First-principles data

Formula & Space group & Case & Method & Remark & Result & measured \\
\hline
hexagonal zirconium germanide Zr₅Ge₃ & P6₃/mcm & - & r²SCANh & - & lattice constant a 8.079 Å; lattice constant c 5.590 Å & a = 7.99 Å (Mn5Si3 type, at 31.2% Ge) \\
rock-salt EuSe & Fm-3m & - & rev-vdW-DF2 & - & TO phonon at Γ 145 cm⁻¹ & zone-centre TO phonon = 134 cm⁻¹ (cubic, 2 K, IR measurement) \\
NaTl-type LiIn & - & - & SCAN & - & energy of formation -0.4 eV/atom & - \\
rocksalt ytterbium monosulfide & Fm-3m & on the HSE06 structure & HSE06 with spin-orbit coupling & - & computed band gap 0.5 eV & optical gap = 0.98 eV (optical spectroscopy) \\
rock-salt TaC & Fm-3m & - & LAK & - & energy of formation -0.6 eV/atom & formation enthalpy = -142.7 kJ/mol (298.15 K) \\
orthorhombic terbium manganite & Pnma & on the r2SCAN+U structure & HSE & on the structure from r²SCAN+U & electronic permittivity 4.96 & electronic permittivity = 5.37 (orthorhombic distorted perovskite, single crystal, along b, infrared reflectivity) \\
Sr2SnS3F2 & Pnma & on the r2SCAN structure & r²SCANh & - & computed least direct gap 3.18 eV & - \\
orthorhombic potassium copper thorium sulfide K₃Cu₃Th₂S₇ & Cmcm & - & rev-vdW-DF2 & - & energy of formation -1.4 eV/atom & - \\
monoclinic potassium indium selenide KInSe₂ & C2/c & on the r2SCAN+rVV10 structure & r²SCANh & - & computed band gap 2.6 eV & KInSe2 (C2/c): optical gap = 2.71 eV (at an unstated temperature, from a Tauc plot of absorption, on a film) \\
perovskite KMgF3 & Pm-3m & - & RPBE & - & highest phonon at Γ with LO-TO splitting 481 cm⁻¹ & - \\
orthorhombic CuGeO3 & Pmma & - & r²SCANh & - & lattice constant a 8.517 Å; lattice constant b 2.939 Å; lattice constant c 4.822 Å & a = 8.47, b = 2.941, c = 4.81 Å (diffraction, on the paper's own axes) \\
B2 nickel titanium & - & - & LAK & - & volume 14 Å³/atom & TiNi (P21/m): volume = 13.73 Å³/atom (diffraction) \\
monoclinic potassium disilicate & Cc & - & HSEsol & - & computed least direct gap 6.15 eV & - \\
cubic ruthenium(IV) oxide & Pa-3 & - & revPBE+D3 & - & energy of formation -0.8 eV/atom & RuO2 (P42/mnm): formation enthalpy = -305 kJ/mol \\
cubic Sc-Co compound ScCo₂ & Fd-3m & - & PBE+D3 & - & volume 13 Å³/atom & volume = 13.63 Å³/atom (diffraction) \\
rhombohedral CuSiO₃·H₂O & R-3 & - & rVV10 & - & bulk modulus 90 GPa & - \\
tetragonal Ba₂Cu₃O₄Cl₂ & I4/mmm & - & r²SCAN & - & longitudinal speed of sound 4.44 km/s; transverse speed of sound 2.38 km/s; Debye temperature 273 K & - \\
rocksalt rubidium bromide & Fm-3m & - & revPBE & - & static permittivity 7 & static permittivity = 5 (at 2 MHz) \\
orthorhombic cesium copper niobium selenide Cs₂CuNbSe₄ & Fddd & - & LDA & - & lattice constant a 5.656 Å; lattice constant b 14.116 Å; lattice constant c 24.488 Å & a = 5.804, b = 14.486, c = 25.418 Å (293 K, diffraction, on the paper's own axes) \\
Fe7C3 & Pnma & - & optB88-vdW & - & bulk modulus 242 GPa & Fe7C3 (hexagonal, ferromagnetic, P63mc): bulk modulus = 186 GPa (300 K, powder XRD in diamond-anvil cell) \\
rocksalt silver(I) bromide & Fm-3m & on the r2SCAN structure & GLLB-SC & - & computed least direct gap 3.31 eV & AgBr (phase not stated): smallest direct gap = 4.44 eV (4.2 K, exciton peak plus binding energy, optical absorption) \\
orthorhombic NaGe₃P₃ & Pmc2₁ & on the r2SCAN structure & DD-r²SCANH with spin-orbit coupling & - & computed least direct gap 2.25 eV & - \\
α-copper indium diselenide & - & - & MS2 & - & isotropic shear modulus 22.1 GPa; isotropic Young's modulus 59.2 GPa; isotropic Poisson's ratio 0.337; elastic constant C11 77.7 GPa; elastic constant C12 51.5 GPa; elastic constant C13 51.8 GPa & shear modulus = 21.81 GPa (polycrystal, 295 K, from pulse-echo speeds of sound), Young's modulus = 58.94 GPa (polycrystal, 295 K, from pulse-echo speeds of sound), Poisson's ratio = 0.35 (polycrystal, 295 K, from pulse-echo speeds of sound) \\
BaV2O5(SeO3) & Pnma & - & HSEsol & - & volume 14 Å³/atom & volume = 14.02 Å³/atom (296 K, diffraction) \\